First-principles data

Cs2ZnSnTe4 (I-42m)
functional: DFT (r2SCAN)
volume: 39 Å³/atom

orthorhombic MgCuAs (Pnma)
functional: DFT (r2SCAN)
bulk modulus: 87 GPa

cubic GdAuZn2 (Fm-3m)
functional: DFT (r2SCAN)
volume: 18 Å³/atom

monoclinic SnNbO4 (Cm), (20-1) surface
functional: DFT (r2SCAN)
remark: may be polar
surface energy: 0.8 J/m2

tetragonal Fe6AlGe (P4/mmm), (210) surface
functional: DFT (r2SCAN)
surface energy: 2.3 J/m2

monoclinic Ag2CdSiS4 (Pc)
functional: DFT (r2SCAN)
density: 4.51 g/cm³
energy above competing phases: -16 meV/atom
cohesive energy: 3.48 eV/atom

AgCuCdSiTe4 (I-4), Na on Cd's site
functional: the study of a defect (r2SCAN+rVV10, against HSE06's band edges)
defect's formation energy in mid-gap, under the growth that favours it: 0.23 eV

tetragonal MgZn3Se4 (I-42m)
functional: evGW0
calculated band gap: 3.4 eV

olivine-type Ca2SiSe4, gap: HSE06, wavelength: 589, thickness: 500
functional: r2SCAN with independent particles and HSE06's gap, at 589 nm
refractive index at 589 nm, if that lies below the direct gap: 2.28
birefringence at 589 nm, if that lies below the direct gap: 0.060

cubic NaBaRhH6 (F-43m)
functional: DFT (r2SCAN)
shear modulus: 16 GPa
Young's modulus: 41 GPa

chalcopyrite-type ZnGeP2
functional: r2SCAN+rVV10
volume: 20 Å³/atom
experiment: volume 20.05 Å³/atom (diffraction)

Lu3Ge4 (Cmcm), (010) surface
functional: DFT (r2SCAN)
work function: 3.5 eV

tetragonal LuOI (P4/nmm)
functional: optB86b-vdW
volume: 23 Å³/atom
experiment: volume 22.80 Å³/atom (293 K, diffraction)

monoclinic Li2Ag5Cd5 (C2/m)
functional: r2SCAN+rVV10
bulk modulus: 77 GPa

orthorhombic KNd2CuS4 (Cmcm)
functional: hybrid DFT (HSE06)
remark: 4f levels left out
calculated band gap: 1.8 eV

Y2MnCo2 (Immm)
functional: DFT (r2SCAN)
formation energy: -0.1 eV/atom

orthorhombic HgZn2S3 (Imm2)
functional: hybrid DFT (HSE06)
calculated band gap: 2.1 eV

triclinic ZrFe15Pt40 (P1), (010) surface
functional: DFT (r2SCAN)
surface energy: 2.1 J/m2

SrBi3 (Pm-3m), (111) surface
functional: DFT (r2SCAN)
surface energy: 0.4 J/m2

tetragonal ScPt5Si (P4/mmm), neutral platinum monovacancy
functional: r2SCAN with the RPA's correction
energy of a vacancy of Pt with the RPA's correction: 1.89 eV

cubic Sc6Os7Al16 (Fm-3m)
functional: r2SCAN+rVV10
bulk modulus: 154 GPa

Ti2Ni2In (P42/mnm), (101) surface
functional: the study of adsorption in HSE06 (starting from r2SCAN's structures)
adsorption energy of O by HSE06: -1.76 eV
adsorption energy of N by HSE06: -1.95 eV
adsorption energy of N less that of O by HSE06: -0.185 eV

hcp Tc (P63/mmc)
functional: DFT (r2SCAN)
bulk modulus: 319 GPa
experiment: bulk modulus 281 GPa

triclinic PrBi7Ti6O24 (P1)
functional: hybrid DFT (HSE06)
remark: without spin-orbit coupling
complexity factor of the electrons in HSE06: 1.4
electron mass in HSE06, in the lightest direction: 0.83 mₑ
least vertical distance from the electrons' band to the next, near its edge, in HSE06: 0.08 eV
assured complexity factor of the electrons in HSE06: 1.4
assured density-of-states mass of the electrons in HSE06: 1.61 mₑ
least vertical distance from the electrons' band to the next, near its edge, in HSE06, up to 5 eV: 0.08 eV

tetragonal LiInTe2 (I-42d)
functional: QSGW with the vertex
band gap by QSGW with the vertex: 2.99 eV
least direct gap by QSGW with the vertex: 2.99 eV
experiment: band gap 1.46 eV (chalcopyrite)

orthorhombic TbFeO3 (Pnma)
functional: r2SCAN+U
bulk modulus: 196 GPa
experiment: bulk modulus 181 GPa (orthorhombic perovskite, powder, synchrotron XRD in diamond anvil cell)

orthorhombic MgRhSi (Pnma)
functional: r2SCAN+rVV10
elongation of the equilibrium shape: 1.12
flatness of the equilibrium shape: 1.09
share of the equilibrium shape on its main form of face: 35 %
mean surface energy of the equilibrium shape: 1.61 J/m²
formation energy of a 5 nm particle: -0.541 eV per atom
sphericity of the equilibrium shape: 0.95

Tc3NiP4 (Pm)
functional: DFT (LDA)
shear modulus: 127 GPa
Young's modulus: 323 GPa

tetragonal Ta4NbC4 (I4/m)
functional: DFT (r2SCAN)
density: 13.12 g/cm³
energy above competing phases: 11 meV/atom
cohesive energy: 8.30 eV/atom
states at Fermi level: 0.34 per eV per atom

hexagonal Ti5Si3C (P63/mcm), (10-10) surface
functional: DFT (r2SCAN)
work function: 4.6 eV

monoclinic Hg8Cd7SbO16 (C2/m), (010) surface
functional: DFT (r2SCAN)
work function: 3.7 eV

Ag6GeO4(SO4) (I41/amd)
functional: hybrid DFT (HSE06)
calculated least direct gap: 0.88 eV
density: 6.27 g/cm³
energy above competing phases: -2 meV/atom